Calculated properties

Formula	Space group	System	Theory	Result	expt.
La6SbTe3S2	C2/m	(010) surface, 6.5 Å film	r2SCAN+SOC	calculated band gap 0.0 eV	-
tetragonal cerium dicarbide	-	-	DFT-r2SCAN	lattice constant a 3.768 Å; lattice constant c 6.297 Å; density 6.096 g/cm³; mean distance to the nearest neighbour 1.702 Å; shortest distance between two atoms 1.304 Å	a = 3.878, c = 6.488 Å (diffraction), density 5.47 g/cm³